First-principles data

TiCoSi (space group No. 189), -1% uniaxial strain parallel to [1-100] by MACE-MPA-0 (machine-learned potential) => energy difference ΔE with respect to the unstrained lattice 0.647 meV atom⁻¹, longitudinal stress in uniaxial tension (+) or compression (−) -1.622 GPa
L21 ZnCo2Ge by DFT-PBE => electronic density of states near the Fermi level (within about 0.2 eV) 0.655 states/eV per atom, mean Fermi velocity ⟨v_F⟩ 2.596 10⁵ m/s, largest single-site spin moment (m_max) 0.062 Bohr magnetons
Pt2Si3 (space group P63/mmc) by DFT-r2SCAN (remark: without LO-TO splitting) => highest Γ-point phonon frequency 348 cm⁻¹
Cd4SSeTe2 (space group No. 25) by rVV10 (remark: doubtful) => electronic density of states near the Fermi level (within about 0.2 eV) 0.243 states/eV per atom
Li2Pt (space group No. 191) by DFT-PBE => V/N 13.8 Å3/atom [measured: volume = 13.46 Å³/atom (diffraction)]
In4Se3S (space group P3m1), +1.5% biaxial strain in the (0001) plane by PET-MAD-S 1.6+D3(BJ) (machine-learned potential) => V/N 29.2 Å3/atom
Zn2SeTe (space group No. 156), under biaxial strain of -0.5% in the (11-20) plane by PBE+D3 => frequency of the lowest Γ-point optical mode (negative values denote imaginary frequencies) 30.06 cm⁻¹
Rh5B4 (space group No. 194), under biaxial strain of +1.2% in the (10-10) plane by DFT-PBEsol => theoretical band gap 0.00 eV
YSc2N3 (space group No. 63), -2.25% uniaxial strain parallel to [010] by DFT (LDA) => directional harmonic mean hole mass ⟨1/m_h*⟩⁻¹ 0.338 m_e
Cd3S2Se (space group I4/mmm) by WC => theoretical band gap 0.00 eV
Cs2PbSnCl6 (space group P4/mmm) by DFT-PBE => directional harmonic mean hole mass ⟨1/m_h*⟩⁻¹ 0.159 m_e, Hill shear modulus 9.91 GPa, aggregate Young's modulus Y (VRH) 25.82 GPa, c11 49.50 GPa, c12 8.11 GPa
lithium metaniobate (space group No. 99) by AM05 => energy difference ΔE with respect to the R3m phase -15.75 meV atom⁻¹
In3As2Sb (space group No. 8), Cm ordering, 50% unlike pairs by PET-OMAD-S (machine-learned potential) => elastic-constant Debye temperature T_D 214.1 K
Ta (space group Im-3m), at 4.5 GPa by DFT-PBEsol => cell parameter a 3.260 Å, ρ 17.34 g/cm3, mean nearest-neighbour (NN) spacing 2.823 Å, min. Ta–1NN distance 2.823 Å, maximum distance from Ta to its first-shell neighbors 2.823 Å, (V − V_0)/V_0 -2.015 % [measured: Ta (bcc, Im-3m) at ambient pressure: a = 3.303 Å (bulk); Ta (cubic, Im-3m) at ambient pressure: density = 16.6 g/cm³]
ScHf2V (space group No. 25) by DFT-PBEsol => net magnetic moment μ 0.23 μB per atom
SnAl2 (space group No. 71), under biaxial strain of -0.8% in the (010) plane by PBE+SOC => theoretical band gap 0.00 eV
SrCaFeNbO6 (space group No. 216), at p = 5 GPa by DFT-PBE (remark: doubtful) => electronic density of states near the Fermi level (within about 0.2 eV) 0.383 states/eV per atom, spin polarization P close to the Fermi level -100 %, largest single-site spin moment (m_max) 0.919 Bohr magnetons
CsLiZnF4 (space group No. 123), at p = 6 GPa by PBE+D3 => theoretical smallest direct gap 5.452 eV
Y3AlO6 (space group No. 8), under biaxial strain of +1.2% in the (001) plane by DFT-PBEsol => maximum distance from Y to its first-shell neighbors 2.591 Å, strain perpendicular to the (001) plane -0.620 %
GaAlN2 (space group C2/m) by DFT-r2SCAN => theoretical smallest direct gap 2.772 eV
ScGe2SbS5 (space group No. 156), (0001) biaxial strain, ε_∥ = +2%, ε_⊥ = 0 by rev-vdW-DF2 (remark: doubtful) => directional harmonic mean hole mass ⟨1/m_h*⟩⁻¹ 0.566 m_e
VSi5C5Sn (space group Cm) by DFT-PBEsol => ρ 4.308 g/cm3, mean nearest-neighbour (NN) spacing 1.941 Å, cell parameter a 11.86 Å, unit-cell parameter b 3.099 Å, length of lattice vector c 7.875 Å, conventional unit cell angle β 99.64 degrees
Ba2LaRuO6 (space group No. 148), at p = 5 GPa by DFT-PBE => V/N 15.4 Å3/atom [measured: Ba2LaRuO6 (P-1) at ambient pressure: volume = 15.59 Å³/atom (diffraction)]
SnZrO3 (space group No. 221) by MACE-MPA-0 (machine-learned potential) => longitudinal acoustic velocity (polycrystalline average) 6.364 km/s, transverse sound velocity v_t of the polycrystalline aggregate 3.155 km/s, elastic-constant Debye temperature T_D 430.5 K